crystal & space group & case & functional & remark & result & measured \\
\hline
SnZr$_{2}$O$_{6}$ & C2, #5 & - & DFT-LDA & doubtful: it includes the strain energy of another functional's geometry & energy of formation -2.77 eV per atom & - \\
rock-salt scandium nitride & - & - & GGA-PBE & - & volume 11.4 Å³ per atom & volume 11.39 Å³/atom (diffraction) \\
InSc$_{2}$N$_{3}$ & P$\bar{3}$m1, #164 & - & GGA-PBEsol & - & density 5.880 g/cm³; mean distance to the nearest neighbour 2.246 Å; lattice constant a 3.218 Å; lattice constant c 7.769 Å; mean distance from the In site to its 6 nearest neighbours 2.308 Å & - \\
Ba$_{3}$FeN$_{3}$ & P6$_{3}$/m, #176 & - & MACE-MPA-0 (machine-learned potential) & without LO-TO splitting & top optical phonon 665 cm⁻¹ & - \\
Li$_{2}$TaNbO$_{6}$ & R$\bar{3}$, #148 & +1.5% biaxial strain parallel to (0001) & GGA-PBEsol & - & strain normal to the (0001) plane -1.073 % & - \\
CdSnSb$_{2}$ & R3m, #160 & - & SevenNet-l3i5 (machine-learned potential) & without LO-TO splitting & top optical phonon 174 cm⁻¹ & - \\
Hf$_{2}$Zr$_{3}$O$_{10}$ & R$\bar{3}$m, #166 & +3% biaxial strain parallel to (0001) & GGA-PBEsol & - & volume 11.0 Å³ per atom & - \\
WMo$_{4}$ & Fmmm, #69 & - & rev-vdW-DF2 & - & density of states within about 0.2 eV of the Fermi level 0.595 states/eV per atom & - \\
SnSTe & F$\bar{4}$3m, #216 & same cell size and shape as MoSTe & GGA-PBEsol & - & mean distance to the nearest neighbour 2.623 Å; mean distance from the Sn site to its 3 nearest neighbours 2.537 Å & - \\
Zr$_{4}$CN$_{3}$ & Pm$\bar{3}$m, #221 & - & GGA-PBEsol & - & density of states within about 0.2 eV of the Fermi level 0.290 states/eV per atom; shear modulus (Hill average) 169.9 GPa; Young's modulus (Hill average) 419.1 GPa; elastic constant C11 569.9 GPa; elastic constant C12 108.5 GPa; elastic constant C44 138.1 GPa & - \\
Mn$_{2}$FeNi$_{5}$ & Pmmm, #47 & - & PET-OMat-S (machine-learned potential) & - & volume 11.4 Å³ per atom & - \\
Sc2YN3 & P-3m1 & +1% biaxial strain in the (0001) plane, other dimensions held & GGA-PBEsol & - & mean distance to the nearest neighbour 2.303 Å; shortest distance from Y to its first shell of neighbours 2.379 Å; longest distance from Y to its first shell of neighbours 2.379 Å & - \\
MnPt$_{3}$O$_{8}$ & C2/m, #12 & - & GGA-PBE & - & net moment 0.25 μB per atom & - \\
BiSbSeTe$_{2}$ & R3m, #160 & P = 3 GPa & GW (G₀W₀@PBE) & doubtful: the gap is so narrow that the bands may be crossed or inverted & calculated band gap 0.09 eV & - \\
ZrSnS$_{4}$ & P2/m, #10 & ε_[001] = -2%, uniaxial & DFT-LDA & - & volume 21.1 Å³ per atom & - \\
La2NCl3 & Ibam & - & PET-MAD-S 1.6 (machine-learned potential) & - & volume 24.5 Å³ per atom & - \\